DFT results

crystal  symmetry  system  functional  remark  result  measured
KLiZn3O4  Cm  -  HSE  -  theoretical energy gap 3.33 eV  -
Ba2VInAl2S8  P-42m  in the unit cell of Sr2VInAl2S8  r²SCAN  -  G_VRH 19.33 GPa; Hill Young's modulus E_H 51.23 GPa; elastic modulus C11 81.65 GPa; elastic modulus C12 26.91 GPa; elastic modulus C13 28.20 GPa; elastic modulus C33 115.2 GPa  -
GeZr3SnO10  R3m  in the unit cell of HfZr3SnO10  SCAN+rVV10  -  theoretical energy gap 1.73 eV  -
NaNbSe2  P-6m2  -  LAK  -  conduction-band effective mass 0.60 mₑ  -
Si2C3  Imma  -  rVV10  -  average volume per atom 11.5 Å3/atom  -
Cu7Au2  P-31m  -  GGA-PBEsol  without LO-TO splitting  highest phonon wavenumber at q = 0 (without LO–TO splitting) 239 cm^-1  -
CrGeF4  C2/c  -  HSE  not the ground state; doubtful  directionally averaged hole effective mass (harmonic mean) 4.844 mₑ  -
TaPt6Sn  P4/mmm  -  r²SCAN  -  formation energy per atom -0.55 eV per atom  -
V7Ru  I4/mmm  -  TASK  -  R(589 nm) 61.10 %; n(589 nm) 3.717; k (589 nm) 3.996; n(193 nm) 0.770; k (193 nm) 2.734  -
Ru9Ni  P-6m2  -3.6% equibiaxial strain in (0001)  r²SCAN  doubtful: the k-mesh, or the interpolation on it, may be too coarse  DOS within ~0.2 eV of E_F 0.840 states/eV per atom  -
spinel nickel orthogermanate  -  under an applied pressure of 5 GPa  GGA-PBEsol  -  total magnetic moment per atom 0.57 μ_B/atom  -
SrTlO3  Pm-3m  -  MACE-MPA-0 (machine-learned potential)  -  longitudinal sound velocity v_l (polycrystalline) 4.440 km s⁻¹; transverse sound velocity v_t of the polycrystalline aggregate 2.225 km s⁻¹; Debye temperature derived from elastic moduli 295.6 K  -
CdZn3O4  R-3m  -2% biaxial strain in the (0001) plane  r²SCAN  -  theoretical E_g^dir 0.891 eV  CdZn3O4 (alloy, P63mc): band gap = 2.46 eV (film, near-band-edge luminescence)
W3S2Se4  P3m1  +1.5% uniaxial strain parallel to [11-20]  optB88-vdW  -  theoretical energy gap 0.68 eV  -
K2TeI6  R-3  -  optB88-vdW  -  bulk modulus K 14 GPa  -
Au2TaSe  R-3m  -  r²SCAN  -  DOS within ~0.2 eV of E_F 0.481 states/eV per atom; mean Fermi velocity ⟨v_F⟩ 4.212 10⁵ m/s  -